* ZrNCl (R-3m), sheet, 1 layer: r2SCAN+rVV10 cleavage energy 0.24 J/m²
* Ti₄CaSrBa₂O₁₂ (I4/mmm): DFT (r2SCAN) electron effective mass 0.62 mₑ
* delta-GaSe (P6₃mc), ultrathin sheet, 2 layers: r2SCAN+D3(BJ) IP 5.74 eV; vs experiment: GaSe (P-6m2): ionisation energy = 5.4 eV (ultraviolet photoemission in ultrahigh vacuum)
* Al₄GaSb₅ (R3m): DFT (PBEsol) lowest ω_opt(Γ) (< 0 if imaginary) 34.16 1/cm